DFT (PBEsol) run on AlBN2 (P-4m2), (100) facet, 9.8 Å thick film finished: electron affinity χ = 3.51 eV
rev-vdW-DF2 run on lithium oxide Li2O (P42/mnm), (001) facet, 4.6 Å thick film finished: computed min. direct gap = 2.751 eV
HSE06 hybrid DFT run on iridium nitride IrN2 (P21/c), (010) facet, 4.9 Å thick film (remark: doubtful: it includes the strain energy of another functional's geometry) finished: surface energy = 0.74 J/m2
r2SCAN meta-GGA run on Mg-Ag-Sn compound Mg4Ag3Sn (R-3m), neutral Ag_Mg center (next to 7 Ag, 6 Mg and 1 Sn), supercell size: 32 atoms, reference: pure elements finished: ΔEf = 0.41 eV
r²SCAN+SOC run on Ta-Ru-Al compound Ta3Ru4Al (P4/mmm), (110) facet, 6.5 Å thick film finished: average DOS within approximately ±0.2 eV of the Fermi level = 0.682 states/eV per atom
PET-OMAD-S+D3(BJ) (machine-learned potential) run on Ba2Ga2Al2Se5S3 (P1) finished: formation energy per atom = -1.25 eV/atom
PET-OMAD-S (machine-learned potential) run on Ca-Ag-In compound CaAg6In6 (C2/m), neutral C_i center, supercell size: 26 atoms, reference: pure elements finished: ΔEf = 3.54 eV
TM run on magnesium copper germanide Mg2Cu3Ge (R-3m), Al_Ge center, 1/4 substitution finished: average DOS within approximately ±0.4 eV of the Fermi level = 0.259 states/eV per atom
BEEF-vdW run on Sc6RuIr4 (Immm) finished: cell volume per atom = 18.2 Å³/atom
HSE06 hybrid DFT run on Ca2MgPAs (Cmc21), (010) surface, 7.9 Å film finished: electron affinity χ = 1.99 eV
PET-MAD-S 1.6 (machine-learned potential) run on La-Ag-Cu compound La5Ag4Cu (P4/mmm), (110) facet, 5.2 Å thick film finished: surface energy = 0.78 J/m2
HISS run on Sc-Ni-Ga compound Sc3Ni2Ga (P4/mmm), (101) facet, 12.0 Å thick film finished: workfunction = 3.63 eV
HISS run on zirconium titanium sulfide Zr2TiS6, neutral Vac_S center (next to 1 Ti and 2 Zr) in a sheet, supercell size: 27 atoms finished: net spin magnetisation per cell = 2 μB, maximum local spin moment = 0.813 μB
HSE06 hybrid DFT run on La-Pd compound La3Pd (Pnma) (remark: doubtful: it includes the strain energy of another functional's geometry) finished: formation energy per atom = -0.50 eV/atom
HSE06 hybrid DFT run on Cd2HgSe2Te (P3m1), (11-20) facet, 6.6 Å thick film finished: computed min. direct gap = 1.986 eV
MVS run on RbO4I (I41/a), (001) surface, 9.7 Å film finished: computed min. direct gap = 4.028 eV
HSE12 run on tantalum tungsten germanide TaWGe (P-62m), (10-10) facet, 18.3 Å thick film (remark: doubtful: it includes the strain energy of another functional's geometry) finished: surface energy = 2.75 J/m2
PET-OMAD-S (machine-learned potential) run on Hf-Ru-Ga compound Hf6RuGa2 (P-62m), neutral Vac_Hf center (14-fold site), supercell size: 27 atoms, reference: pure elements finished: ΔEf = 2.44 eV
DFT-LDA run on ordered MgSe0.5Te0.5 (R-3m), (11-20) facet, 12.1 Å thick film finished: electron affinity χ = 4.01 eV
HSE06 hybrid DFT run on lanthanum hydride La2H5 (I41/amd), (110) facet, 9.7 Å thick film finished: workfunction = 1.66 eV
r2SCAN meta-GGA run on Cu-Ru-Ir-Co compound Cu2Ru10Ir15Co9 (P31m), middle dopant pair finished: cell parameter a = 4.644 Å, cell parameter along the c axis = 25.45 Å, shortest Cu–Cu distance = 4.072 Å
DFT-LDA run on yttrium scandium indium nitride YScInN3 (C2), Ti_In center (site 1 of 2), 1/6 substitution (remark: doubtful: it includes the strain energy of another functional's geometry) finished: ΔE_sub = -3.55 eV
DFT (PBEsol) run on strontium sulfide Sr4S3 (R-3m), (10-11) facet, 7.3 Å thick film finished: workfunction = 3.30 eV
HSE06 hybrid DFT run on magnesium zinc telluride Mg2ZnTe3 (Cc), (010) facet, 6.7 Å thick film finished: computed band-gap energy = 2.83 eV
r2SCAN meta-GGA run on ordered GaP0.5As0.25Sb0.25 (P-4m2), neutral As_P center, supercell size: 32 atoms finished: mean outward relaxation of the nearest neighbours around the defect = 0.061 Å, greatest distance moved by any host atom = 0.066 Å
r2SCAN meta-GGA run on RuNi5Al6 (Cmmm), (010) surface, 6.1 Å film finished: surface energy = 1.84 J/m2
r2SCAN meta-GGA run on mercury zinc sulfide HgZn2S3 (Fdd2), (010) facet, 5.9 Å thick film finished: average nearest-neighbor distance ⟨dNN⟩ = 2.298 Å, geometric slab thickness excluding atomic radii = 4.051 Å, minimum atomic pair distance r_min = 2.249 Å
HSE06 hybrid DFT run on barium gold nitride Ba8AuN2 (P-1), C_N center, 1/6 substitution finished: average DOS within approximately ±0.4 eV of the Fermi level = 0.704 states/eV per atom
TM run on ordered Ba0.2Ca0.8Te (C2/m), (110) facet, 8.6 Å thick film (remark: doubtful: it includes the strain energy of another functional's geometry) finished: surface energy = 0.76 J/m2
HSE06 hybrid DFT run on Hg3STe2 (Imm2), (010) facet, 13.4 Å thick film finished: ionization energy = 5.31 eV
r2SCAN meta-GGA run on W-Rh-Co compound WRh2Co (Ama2) finished: average DOS within approximately ±0.2 eV of the Fermi level = 0.474 states/eV per atom, DOS spin polarization near EF = -17.27 %, maximum local spin moment = 1.298 μB
r2SCAN meta-GGA run on lutetium manganese oxide LuMnO3 (Pnma) finished: maximum local spin moment = 3.441 μB; vs experiment: ordered moment 3.37 μB (for Mn, 8 K, neutron powder diffraction)